Calculated properties

crystal, symmetry, case, measured, theory, remark, result
monoclinic Zn3CdSe2Te2, Pm, -, -, DFT (LDA), doubtful: it includes the strain energy of another functional's geometry, ΔHf -0.49 eV per atom
beta-SrSi2, I41/amd, -0.75% biaxial strain in the (001) plane, unstrained SrSi2 (I41/amd): volume 22.63 Å³/atom (diffraction), DFT-PBEsol, -, volume 21.9 Å³ per atom